{"formula": "strontium hafnium lead oxide (Sr2HfPbO6)", "sg": "No. 25", "xc": "PBEsol", "volume [Å³ per atom]": 14.5}
{"formula": "BaCuBi", "sg": "P63/mmc", "case": "at 1 GPa", "xc": "SevenNet-0 (machine-learned potential)", "volume [Å³ per atom]": 30.6, "observed": "BaCuBi (P63/mmc) at ambient pressure: volume = 30.43 Å³/atom (diffraction)"}